Computed values

- niobium rhenium sulfide NbReS$_{4}$ [No. 187]: DFT-LDA (remark: doubtful: it includes the strain energy of another functional's geometry) formation enthalpy -0.87 eV per atom
- Fe$_{5}$PO$_{8}$ [No. 5]: PBE+U formation enthalpy -1.72 eV per atom
- GeHfO$_{4}$ [No. 216]: GGA-PBE formation enthalpy -2.45 eV per atom
- IrAgCu2 [Pmm2]: GGA-PBEsol formation enthalpy 0.26 eV per atom
- lanthanum aluminum silicide LaAlSi [No. 109]: GGA-PBE formation enthalpy -0.68 eV per atom
- ordered In$_{2.5}$Al$_{0.5}$N$_{2}$P [No. 8]: r²SCAN+D3(BJ) (remark: doubtful: it includes the strain energy of another functional's geometry) formation enthalpy -0.24 eV per atom
- aluminum niobium oxide Al$_{3}$NbO$_{7}$ [No. 65]: SevenNet-0 (machine-learned potential) formation enthalpy -2.32 eV per atom
- GeSiCSn [No. 25]: GGA-PBE formation enthalpy 0.44 eV per atom
- ordered Sn$_{0.1}$Si$_{0.4}$Ge$_{0.5}$ [No. 8]: SevenNet-0 (machine-learned potential) formation enthalpy 0.01 eV per atom
- intermetallic Fe$_{7}$CoPdNi$_{5}$ [No. 99]: PET-OMat-S (machine-learned potential) formation enthalpy -0.03 eV per atom
- Sn3S2Te [P-3m1]: DFT-LDA formation enthalpy -0.38 eV per atom
- lead zirconium telluride PbZrTe$_{3}$ [No. 160]: PET-OMAD-S (machine-learned potential) (remark: doubtful: it includes the strain energy of another functional's geometry) formation enthalpy -0.59 eV per atom
- ordered GaP$_{0.4}$As$_{0.6}$ [No. 160]: MACE-MPA-0+D3(BJ) (machine-learned potential) formation enthalpy -0.35 eV per atom
- magnesium zinc oxide Mg$_{3}$Zn$_{4}$O$_{7}$ [No. 160], R3m ordering, 29% unlike pairs: GGA-PBE formation enthalpy -1.95 eV per atom
- ordered Si$_{0.5}$Ge$_{0.5}$ [No. 166]: DFT-LDA formation enthalpy 0.02 eV per atom
- ordered Hf$_{0.5}$Zr$_{1.5}$VN$_{3}$ [No. 164]: GGA-PBEsol (remark: doubtful) formation enthalpy -1.35 eV per atom
- CrFeBSb [No. 31]: GGA-PBE formation enthalpy 0.23 eV per atom
- potassium bismuth niobium oxide K$_{2}$BiNbO$_{6}$ [No. 25]: revTPSS (remark: doubtful: it includes the strain energy of another functional's geometry) formation enthalpy -1.79 eV per atom
- In$_{6}$P$_{5}$As [No. 21]: DFT-LDA (remark: doubtful: it includes the strain energy of another functional's geometry) formation enthalpy -0.19 eV per atom
- ordered TaW$_{0.5}$Mo$_{0.5}$P$_{2}$ [No. 156]: GGA-PBE (remark: doubtful: it includes the strain energy of another functional's geometry) formation enthalpy -0.73 eV per atom
- barium strontium iridium oxide Ba$_{2}$SrIrO$_{6}$ [No. 225]: LAK (remark: not the ground state; doubtful: it includes the strain energy of another functional's geometry) formation enthalpy -2.37 eV per atom
- Ge$_{3}$C [No. 156]: PBE+D3(BJ) formation enthalpy 0.54 eV per atom
- KAgGeF$_{6}$ [No. 216]: PET-MAD-S 1.6 (machine-learned potential) formation enthalpy -2.50 eV per atom
- ordered Ba$_{0.5}$Ca$_{0.5}$TiO$_{3}$ [No. 123]: GGA-PBE formation enthalpy -3.11 eV per atom
- intermetallic Li$_{3}$La [No. 123]: GGA-PBE formation enthalpy 0.27 eV per atom
- TiCo [R-3m]: GGA-PBEsol formation enthalpy -0.10 eV per atom [experiment: TiCo (Pm-3m): formation enthalpy = -82.6 kJ/mol, or -0.428 eV/atom (298 K, direct synthesis calorimetry)]
- zirconium niobium oxide Zr$_{3}$NbO$_{8}$ [No. 47]: DFT-LDA (remark: doubtful: it includes the strain energy of another functional's geometry) formation enthalpy -3.61 eV per atom
- CsNaOs4O12 [I-4m2]: GGA-PBE (remark: doubtful: it includes the strain energy of another functional's geometry) formation enthalpy -1.17 eV per atom
- ordered Sn$_{0.5}$Ge$_{0.5}$Se [No. 8]: PET-OMat-S (machine-learned potential) formation enthalpy -0.33 eV per atom
- Sc2AlInN4 [Imma], Imma order with 46% unlike pairs: rev-vdW-DF2 (remark: doubtful: it includes the strain energy of another functional's geometry) formation enthalpy -1.29 eV per atom
- intermetallic MnCu$_{2}$ [No. 62]: GGA-PBE formation enthalpy 0.10 eV per atom
- YAs$_{3}$O$_{8}$ [No. 8]: GGA-PBEsol formation enthalpy -1.66 eV per atom